Calculated properties

PBEsol run on β-brass (CuZn), biaxial ε∥ = -2%, (111) plane finished: mean atomic volume = 12.0 Å^3/atom; vs lab value: unstrained CuZn (Pm-3m): volume = 12.77 Å³/atom (diffraction)